[r2SCAN meta-GGA] ZnCdW2O8 in P2, -0.8% uniaxial strain along [100]: E(ε) − E(0) = 0.363 meV per atom, uniaxial stress (tension positive) = -1.114 GPa
[WC] Co6MoZr in Pmm2, #25: net spin moment = 0.48 μB/atom
[rVV10] MoSTe in P3m1, #156, (0001)-plane biaxial strain: +1%: (0001) out-of-plane strain = -0.494 %
[PET-OMat-S (machine-learned potential)] Al2MnReGe2 in P-4m2, #115: wavenumber of the lowest-lying optical phonon at the Brillouin zone centre (negative if imaginary) = 92.81 cm-1
[GGA-PBE] Ba2CaWO6 (barium calcium tungstate) in I4/m, #87 (remark: without LO-TO splitting): ω_max(Γ) = 788 cm-1 [experimental value: highest zone-centre phonon 834 cm⁻¹ (powder, Raman)]
[BLYP] Al2PAs in R3m, #160: hole effective mass (harmonic mean over directions) = 0.270 m_e
[GGA-PBEsol] B4As3Sb in Cm, #8: shortest B–neighbor distance in the first coordination shell = 2.039 angstrom, maximum first-shell bond length around boron = 2.244 angstrom
[PBE0] zinc-blende tin carbide in F-43m, #216: calculated bandgap = 2.30 eV
[r2SCAN meta-GGA] V3S4 in P63/m, -0.8% uniaxial strain along [11-20]: near-Fermi-level density of states (DOS, window half-width ≈ 0.4 eV) = 0.498 states/eV per atom, E(ε) − E(0) = 0.391 meV per atom, uniaxial stress (tension positive) = -0.968 GPa
[GGA-PBEsol] GeSiO4 in P2, #3, uniaxial strain ∥ [001]: -1.5%: CBM effective mass = 0.50 m_e
[r²SCAN+rVV10] MnBaSb2 in I-4m2, #119, 8 GPa: largest local magnetic moment (spin contribution) = 3.993 μB [experimental value: MnBaSb2 (I4/mmm): ordered moment 3.95 μB (for Mn, at 4 K, by neutron diffraction, on a single crystal)]
[DFT-LDA] AlGaMn4B4 in C2/m, #12, (010)-plane biaxial strain: +1%: net spin moment = 0.12 μB/atom